First-principles data

Q: What does PET-OMAD-S (machine-learned potential) give for Nb2SnCGe2 (I-4m2, #119)?
A: The compression modulus is 72 GPa.

Task: estimate the GFN1-xTB (tight binding) result for lonsdaleite Ge.
Answer: compression modulus 70 GPa
Experimentally, Ge (phase not stated) has a bulk modulus of 77 GPa (powder, from equation-of-state fit, energy-dispersive X-ray diffraction).

Task: estimate the PET-OMat-S (machine-learned potential) result for MgZnSe2 (R3m).
Answer: compression modulus 49 GPa

Q: What does GFN1-xTB (tight binding) give for InAlP2 (P3m1)?
A: The compression modulus is 69 GPa.

Task: estimate the PBE result for Hf2Ge2PI (P4mm, #99) (on the lattice of Hf2Si2PI).
Answer: compression modulus 69 GPa

Task: estimate the SevenNet-l3i5 (machine-learned potential) result for RuTiTa2O8 (P2/m, #10).
Answer: compression modulus 228 GPa

Task: estimate the PBEsol result for LiHf2 (I4/mmm, #139).
Answer: compression modulus 47 GPa

Task: estimate the MACE-MPA-0+D3(BJ) (machine-learned potential) result for InGaLu2O6 (P-6m2, #187).
Answer: compression modulus 163 GPa

Q: What does SevenNet-0+D3(BJ) (machine-learned potential) give for Be2HgS2Se (Imm2, #44)?
A: The compression modulus is 63 GPa.

Q: What does MACE-MPA-0 (machine-learned potential) give for InAlAsSb (Pmm2) (on the lattice of InGaAsSb)?
A: The compression modulus is 49 GPa.

Task: estimate the PET-OMat-S (machine-learned potential) result for Rb4RuS4 (P-43m).
Answer: compression modulus 10 GPa

Q: What does PBEsol give for Ga2InLuO6 (P-3m1, #164) (on the lattice of ScInGa2O6)?
A: The compression modulus is 215 GPa.

Q: What does SevenNet-0 (machine-learned potential) give for SnZnY (Ima2, #46) (remark: doubtful: it relaxed to a cell whose proportions differ from the given one's by over 8%)?
A: The compression modulus is 60 GPa.

Task: estimate the PET-OMat-S (machine-learned potential) result for Cd2Mn6CN (P4/mmm, #123).
Answer: compression modulus 90 GPa

Task: estimate the SevenNet-0 (machine-learned potential) result for κ-AlCo3C (Pm-3m, #221) (on the lattice of Co3ZnC).
Answer: compression modulus 211 GPa

Task: estimate the MACE-MPA-0 (machine-learned potential) result for Nb2ZrHfO8 (Pm, #6).
Answer: compression modulus 150 GPa

Task: estimate the MACE-MPA-0 (machine-learned potential) result for Pb2SnGe3 (I-4m2, #119).
Answer: compression modulus 34 GPa

Q: What does revTPSS give for Pt?
A: The compression modulus is 291 GPa.
In experiments on Pt (Fm-3m), the bulk modulus is 278 GPa.

Q: What does GFN1-xTB (tight binding) give for GaIn5N6 (Pmm2, #25)?
A: The compression modulus is 80 GPa.

Task: estimate the PET-MAD-S 1.6 (machine-learned potential) result for InSbAl2N4 (Pm, #6).
Answer: compression modulus 138 GPa

Q: What does MACE-MPA-0 (machine-learned potential) give for SnMgN2 (R3m, #160)?
A: The compression modulus is 129 GPa.

Q: What does PBEsol give for rock-salt PbS (started as R3m)?
A: The compression modulus is 60 GPa.
In experiments on it, the bulk modulus is 52.9 GPa.

Task: estimate the PBE+D3(BJ) result for HfSSe (P3m1, #156).
Answer: compression modulus 38 GPa

Task: estimate the PBEsol result for orthorhombic InS (Pnnm).
Answer: compression modulus 33 GPa